Calculated properties

compound & space group & system & measured & theory & theoretical bandgap energy [eV] \\
\hline
AgAlO2 & Pna21 & - & band gap = 2.95 eV (powder) & hybrid DFT (HSE06) & 2.4 \\
Cs₄BeSb₂ & R3̄m & on the lattice of Cs4BeAs2 & - & v2-sregTM & 1.4 \\
zinc-blende beryllium selenide & F4̄3m & -1.6% biaxial strain in the (110) plane & unstrained BeSe (adamantine, F-43m): band gap = 4.3 eV (300 K) & DD-RSH-CAM & 3.7 \\
PbMgSeTe & R3m & - & - & r2SCAN0 & 1.7 \\